When Cs2SnTe3 (space group P21/c, #14) is calculated with HSE06, the calculated band gap is 1.5 eV.
We ran HSE06 on RuSi2 (space group Cmce, #64) and found that its calculated band gap is 1.1 eV.
When AsBePSi (space group Pmm2, #25) is calculated with DD-RSH-CAM with spin-orbit coupling, the calculated band gap is 1.3 eV.
When LuBO3 (space group Imma) is calculated with PBE0, the calculated band gap is 5.1 eV.
We ran r2SCAN on BiLuO4 (space group Cmmm, #65) and found that its calculated band gap is 0.5 eV.
We ran r2SCAN+rVV10 on AlBrIInTe2 (space group P3m1, #156) and found that its calculated band gap is 1.6 eV.
When BN (space group P63mc) is calculated with DD-r2SCANH, the calculated band gap is 5.3 eV. Experiment gives BN (phase not stated) a band gap of 6.4 eV (300 K, indirect).
We ran HSE06 on BaO6PbSi2 (space group Cmcm, #63) and found that its calculated band gap is 5.1 eV.
When Al2SiO5 (space group Pmmn) is calculated with DD-r2SCANH, the calculated band gap is 9.3 eV. In the lab, Al2SiO5 (Pnma) shows a band gap of 9.1 eV (single crystal, XPS valence edge plus core-level electron energy loss onset).
We ran HSE06 on La3AuIn2Se8 (space group I-42d) and found that its calculated band gap is 2.4 eV.
When BeSiAs2 (space group Pmc21) is calculated with DD-RSH-CAM with spin-orbit coupling, the calculated band gap is 1.1 eV.
When GeF2 (space group P212121) is calculated with r2SCAN+D4, the calculated band gap is 4.5 eV.